Simulation summary

orthorhombic ScNi4B2 in Cmmm | r2SCAN | ΔEf: -0.48 eV atom⁻¹
orthorhombic CsHg2Br5 in Pmmn | r2SCAN+rVV10 | ΔEf: -0.93 eV atom⁻¹
orthorhombic LuAcS3 in Pnma | r2SCAN | volume: 24.0 Å³ per atom
tetragonal Sr(N3)2 in I422 | r2SCAN+rVV10 | ΔEf: -0.27 eV atom⁻¹; vs expt.: Sr(N3)2 (Fddd): formation enthalpy 1.7 kcal/mol
orthorhombic Na2H2F3(HF2) in Amm2 | HSE06 | volume: 11.8 Å³ per atom
NiAs-type TiSb in P63/mmc | PBE | magnetization M: 0.00 Bohr magnetons per atom
orthorhombic Gd4O4Se3 in Amm2 | PBE | largest site-resolved magnetic moment: 6.79 μB | net magnetization: 0.00 T | energy advantage of parallel spin alignment over the best alternative arrangement: -9 meV per magnetic atom
KFeF4 in I41/a | r2SCAN+U | ΔEf: -2.76 eV atom⁻¹
monoclinic Ba3WO6 in C2/m | PBE0 | magnetization M: 0.00 Bohr magnetons per atom
Rb2NiMnBr6 in P4/mbm | r2SCAN+U+rVV10 | calculated minimum direct band gap: 2.03 eV
ErAuIn in P-62m | r2SCAN (remark: 4f moments left out) | magnetization M: 0.00 Bohr magnetons per atom
orthorhombic FeO(OH) in Pna2_1 | r2SCAN | volumetric mass density: 4.51 g/cc | energy relative to competing phases: 21 meV/atom | cohesion energy: 4.60 eV atom⁻¹; vs expt.: FeO(OH) (goethite, Pnma): density 4.26 g/cm³ (printed as specific gravity)
ScAuIn in P-62m | r2SCAN | ΔEf: -0.74 eV atom⁻¹
lautite (CuAsS) in Pnma | HSEsol | magnetization M: 0.00 Bohr magnetons per atom
hexagonal GdMgTl in P6_3mc | r2SCAN, from the Fermi surface | mean free-carrier plasma frequency ωpl: 2.05 eV
IrSn2 in Fm-3m | PBE | volume: 22.2 Å³ per atom; vs expt.: volume 21.22 Å³/atom (diffraction)
rhombohedral Y2Ni8Zn9 in R-3m | r2SCAN | ΔEf: -0.27 eV atom⁻¹
trigonal Ta2BS2 in P-3m1 | r2SCAN+rVV10 | volumetric mass density: 8.77 g/cc | energy relative to competing phases: 59 meV/atom | cohesion energy: 6.89 eV atom⁻¹ | electronic DOS g(EF): 0.26 per eV per atom
orthorhombic BaAl2S4 in Ama2 | r2SCAN+rVV10 | ΔEf: -1.72 eV atom⁻¹
ScIr3B in Pm-3m | r2SCAN | ΔEf: -0.70 eV atom⁻¹
orthorhombic PuF4 in Fmm2 | r2SCAN | largest site-resolved magnetic moment: 3.57 μB | net magnetization: 0.69 T | energy advantage of parallel spin alignment over the best alternative arrangement: 3 meV per magnetic atom
K-dawsonite (KAl(CO3)(OH)2) | r2SCAN+rVV10 | ΔEf: -2.03 eV atom⁻¹
cubic RbMnN2 in Fd-3m | PBE | volumetric mass density: 4.32 g/cc | energy relative to competing phases: -114 meV/atom | cohesion energy: 4.11 eV atom⁻¹ | electronic DOS g(EF): 0.46 per eV per atom
orthorhombic CsCuHfS3 in Cmcm | r2SCAN+rVV10 | reaction energy for loss of solid sulfur: 1.75 eV per S atom | first-step mass loss due to S release: 4.5 %
trigonal Mg5CdS6 in P-3m1 | r2SCANh | magnetization M: 0.00 Bohr magnetons per atom
orthorhombic SrZnB4 in Cmmm | r2SCAN+rVV10 | volume: 11.2 Å³ per atom
Nb2Re2N3 in P63/mmc | PBE | volumetric mass density: 12.69 g/cc | energy relative to competing phases: 77 meV/atom | cohesion energy: 7.13 eV atom⁻¹ | electronic DOS g(EF): 0.19 per eV per atom
PbMnSi2O6 in C2 | r2SCAN+U | volumetric mass density: 5.12 g/cc
triclinic Mn2VOF5 in P1 | r2SCAN+U | magnetization M: 0.00 Bohr magnetons per atom
trigonal Cs2SnSb2S6 in P-3 | r2SCAN+rVV10 | volume: 30.1 Å³ per atom
tetragonal ThFeC in P4_2/mmc | r2SCAN | volumetric mass density: 9.52 g/cc | electronic DOS g(EF): 0.61 per eV per atom
trigonal Ca3Ni5Si in P-3m1 | r2SCAN | ΔEf: -0.27 eV atom⁻¹